First-principles data

* V4O7 (P-1): DFT-PBEsol longitudinal elastic wave velocity 8.37 km s⁻¹, transverse sound velocity 4.31 km s⁻¹, θ_D 668 K; vs expt.: Debye temperature 729 K
* sillenite-type Bi12SiO20: PBE0 theoretical direct band gap 4.68 eV
* Ca4PrO(BO3)3 (Cm, #8): r2SCAN+D4 E_f -3.23 eV per atom
* HgCl2 (Pnma, #62): vdW-DF-cx E_f -0.72 eV per atom; vs expt.: formation enthalpy -53.4 kcal/mol, or -0.772 eV/atom (291 K)
* MgFe2O4 (Imma): vdW-DF2 E_f -2.05 eV per atom; vs expt.: MgFe2O4 (Fd-3m): formation enthalpy -349.9 kcal/mol, or -2.168 eV/atom (298 K)
* CaMn2O4 (Pbcm, #57): PBE0 E_f -2.32 eV per atom
* YAG (Y3Al5O12) (Ia-3d): r2SCANh theoretical direct band gap 6.01 eV; vs expt.: optical gap 6.4 eV (garnet, single crystal)
* cubic LaH2: vdW-DF-cx net magnetization 0.00 μB/atom
* tetragonal BaWO4: LAK volume per atom 17.1 Å³ per atom
* Bi2MnTe4 (R-3m, #166): r2SCAN+D4 c33 34.1 GPa, c44 15.8 GPa, c66 23.1 GPa
* WOF4 (P-1, #2): DFT-PBE (remark: it relaxed far from the starting structure) a-axis length 5.927 Å, b-axis lattice constant 9.308 Å, c 9.388 Å, α 110.55 °, angle between the a and c axes 90.81 °, angle between the a and b axes 90.56 °
* K3Ta2AsSe11 (Cc, #9): DFT (LDA) E_f -0.72 eV per atom
* Nb4AlC3 MAX phase: OFR2 volume per atom 12.9 Å³ per atom
* Ti3GeC2 (P63/mmc): HSEsol bulk modulus B_0 205 GPa; vs expt.: bulk modulus 197 GPa (powder, diamond-anvil X-ray diffraction)
* orthoferrite SmFeO3 (Pnma): vdW-DF3-opt2 a-axis length 5.662 Å, b-axis lattice constant 7.644 Å, c 5.345 Å; vs expt.: a = 5.591, b = 7.711, c = 5.402 Å (295 K, powder XRD, on the paper's own axes)
* columbite MnNb2O6: PBE+D3 (remark: D3 may have made this false; of the electrons alone, at long wavelengths) index of refraction 2.68, birefringence 0.162
* K3SmAs2S8 (C2/c, #15): SCAN volume per atom 27.8 Å³ per atom; vs expt.: volume 27.49 Å³/atom (220 K, diffraction)
* L12 TaRh3 (Pm-3m, #221): RPBE E_f -0.60 eV per atom
* Ba2TbNbO6 (I4/m): DFT (LDA) ε_inf 4.92
* Ce3Al (P63/mmc): PBE0 Ce spin moment 1.20 μB
* Y3Sc2Al3O12 garnet, structure from r2SCAN relaxation: G0W0@r2SCAN theoretical direct band gap 7.04 eV; vs expt.: band gap 6.0 eV (garnet, 298 K)
* zinc-blende InP (F-43m, #216), geometry: r2SCAN-rVV10: r2SCAN+rVV10 with independent particles and G0W0's gap ε_inf 9.08; vs expt.: electronic permittivity 9.61 (300 K)
* B20 CoSi (P213): DFT (LDA) net magnetization 0.00 μB/atom
* eskolaite (Cr2O3): r2SCAN+U aggregate shear modulus 120 GPa, E_iso 308 GPa, ν (polycrystalline) 0.280, c11 371 GPa, c12 153 GPa, c13 173 GPa; vs expt.: shear modulus 123.2 GPa (α-Al2O3 type (trigonal), single crystal, 293 K, Hill average, ultrasonic pulse), Young's modulus 314 GPa (experimental value quoted through Pina et al.), Poisson's ratio 0.266 (isotropic average of measured elastic constants), C11 374 GPa (single crystal), C12 148 GPa (single crystal), C13 175 GPa (eskolaite, 298 K)
* monoclinic CuMnO2: optB88-vdW volume per atom 11.6 Å³ per atom; vs expt.: volume 11.38 Å³/atom (diffraction)
* ferroelectric LiTaO3 (R3c, #161): vdW-DF2 E_f -3.06 eV per atom; vs expt.: formation enthalpy -2.935 eV/atom (rhombohedral, powder, 298 K, oxide melt solution calorimetry with thermochemical cycle)
* BaHgSe2 (Pmc2_1, #26): MS2 volume per atom 31.2 Å³ per atom; vs expt.: volume 30.76 Å³/atom (153 K, diffraction)
* tetragonal CsPb2Br5: DFT-PBE volume per atom 37.2 Å³ per atom
* pyrite-type RhSe2: optB88-vdW net magnetization 0.00 μB/atom
* L12 YPd3 (Pm-3m, #221): r2SCAN0 E_f -1.06 eV per atom; vs expt.: formation enthalpy -316 kJ/mol, or -0.8188 eV/atom (direct synthesis calorimetry)
* BaNiF4 (Cmc2_1, #36): DFT-HSE06 E_f -3.27 eV per atom
* magnetoplumbite (PbFe12O19): HSE06+D3 (remark: D3 may have made this false) a-axis length 5.857 Å, c 22.897 Å; vs expt.: a = 5.89, c = 23.07 Å